Computed values

3R-molybdenum diselenide | r²SCAN+rVV10 | effective mass of electrons 0.67 m_0; vs experiment: MoSe2 (1H monolayer, P63/mmc): electron mass 0.8 m_e (monolayer, temperature dependence of Shubnikov-de Haas oscillation amplitude)
La2Ni4AgP3 (P-4m2) | r2SCAN meta-GGA | occupation n_5d per La atom 2.4 | normalized first moment of the occupied La 5d projected density of states about EF -3.14 eV | occupation n_4f per La atom 0.2 | normalized first moment of the occupied La 4f projected density of states about EF -2.11 eV | occupation n_3d per Ni atom 8.9 | normalized first moment of the occupied Ni 3d projected density of states about EF -1.91 eV
ZnIr3La2Ge4 (P-4m2, no. 115) | r2SCAN meta-GGA | average net Bader charge per La atom 1.61 e | average net Bader charge per Ir atom -1.23 e | average net Bader charge per Zn atom 0.21 e | average net Bader charge per Ge atom 0.07 e
SmNd2Tl3Se6 (C2/m, no. 12) | r²SCAN+rVV10 shifted to the HSE06 gap (remark: 4f levels left out) | calculated offset of the absorption onset above the band gap 0.99 eV | optical absorption edge at 10 μm⁻¹ (direct transitions only) 3.41 eV | direct-transition absorption coefficient α(589 nm) 0.00 per μm | photovoltaic efficiency limit of a 0.5 μm film from direct optical transitions 5.6 %
Sn3Mg4Ca (P4/mmm, no. 123) | r2SCAN meta-GGA | V/N 27 Å³ per atom
Mo4V5Ti2 (C2/m, no. 12) | r2SCAN meta-GGA | imaginary part of the interband dielectric function at 3 eV 21 | imaginary part of the interband dielectric function at 5 eV 13
U3NiNa4N8 (C2/m, no. 12) | r2SCAN meta-GGA | V/N 14 Å³ per atom
ZnZrLa2 (P4mm, no. 99) | r2SCAN meta-GGA | average net Bader charge per La atom 0.42 e | average net Bader charge per Zr atom 0.42 e | average net Bader charge per Zn atom -1.25 e
Ca2SnSe3 (Immm) | r²SCAN+rVV10 | energy above the convex hull 39 meV atom⁻¹ | cohesive energy of the solid 4.35 eV per atom | mass per unit volume 4.57 g cm⁻³ | ΔEf with SOC -1.673 eV per atom
MnAg4Y3S8 (C2/m, no. 12) | r2SCAN meta-GGA | average net Bader charge per Ag atom 0.49 e | average net Bader charge per Y atom 2.03 e | average net Bader charge per Mn atom 1.33 e | average net Bader charge per S atom -1.17 e
Sc4Cu2AgAl (R-3m) | r2SCAN meta-GGA | occupation n_3p per Al atom 2.8 | normalized first moment of the occupied Al 3p projected density of states about EF -2.24 eV
In2ZrNb2S6 (R32) | r²SCAN+rVV10 | plasma frequency 2.03 eV | Fermi velocity vF (rms) 2.76 ×10⁵ m/s | ρ·λ 36.6 ×10⁻¹⁶ Ω m² | lowest free-carrier plasma energy 0.59 eV | maximum plasma frequency 2.46 eV | ρ × λ (best axis) 25.3 ×10⁻¹⁶ Ω m²
Pd2Ca2Ba (C2/m, no. 12) | r2SCAN meta-GGA | absolute value of the nuclear quadrupole coupling constant of calcium 2.48 MHz | highest Ca NQR frequency 0.481 MHz | electric field gradient (EFG) Vzz at palladium nuclei 6.47 ×10²¹ V/m² | EFG asymmetry (Pd) 0.10 | absolute value of the nuclear quadrupole coupling constant of palladium 103 MHz | highest Pd NQR frequency 30.9 MHz
PdRb5O2I (P4/mmm, no. 123) | r²SCAN+rVV10 | energy offset between the first and second valence bands 0.00 eV
LiLaW2O8 (lithium lanthanum tungstate) (P-1, no. 2) | r²SCAN with spin–orbit coupling | spin splitting ΔEVB 0.00 meV | valence-band spin-splitting strength αv 0.00 eV Å | conduction-band spin splitting 0.00 meV | spin-splitting strength α in the conduction band 0.00 eV Å
Pt2PdSrGe2 (P-3m1, no. 164) | r2SCAN meta-GGA | DOS at the Fermi level (SOC included) 0.43 per eV per atom
PoCl (C2/m) | r²SCAN+rVV10 | electron effective mass mn* (density of states) 0.63 m_0 | conduction band effective density of states Nc at 300 K 1.3e+19 cm^-3 | energy difference between the first and second conduction bands 0.72 eV | hole effective mass 1.2 m_0 | hole density-of-states effective mass 4.4 m_0 | effective density of states at the valence band edge at 300 K 2.3e+20 cm^-3
MoTh3N6 (Cmc21, no. 36) | r2SCAN meta-GGA | effective mass of electrons 3.10 m_0
Zr2As (Pnma, no. 62) | r2SCAN meta-GGA | electric field gradient (EFG) Vzz at arsenic nuclei 7.21 ×10²¹ V/m² | EFG asymmetry (As) 0.17 | absolute value of the nuclear quadrupole coupling constant of arsenic 54.2 MHz | highest As NQR frequency 27.2 MHz
SnCuP2 (I-42d, no. 122) | r2SCAN meta-GGA | Cu–P nearest-neighbor distance 2.26 angstrom | Sn–P nearest-neighbor distance 2.54 angstrom
FrHg3Cl7 (C2/m) | r²SCAN+rVV10 | electron effective mass mn* (density of states) 0.53 m_0 | conduction band effective density of states Nc at 300 K 9.7e+18 cm^-3 | energy difference between the first and second conduction bands 1.26 eV | hole effective mass 2.8 m_0 | hole density-of-states effective mass 6.5 m_0 | effective density of states at the valence band edge at 300 K 4.1e+20 cm^-3
Y6GeSi2Se3 (C2/m) | r2SCAN meta-GGA | imaginary part of the interband dielectric function at 3 eV 8.0 | imaginary part of the interband dielectric function at 5 eV 7.0
Ta2Ba3O7 (Cmmm, no. 65) | r²SCAN+rVV10 | DOS at the Fermi level (SOC included) 0.38 per eV per atom
FeTb2LiO6 (R-3, no. 148) | r²SCAN+U | total mag. moment w/o 4f contribution 0.00 μB per formula unit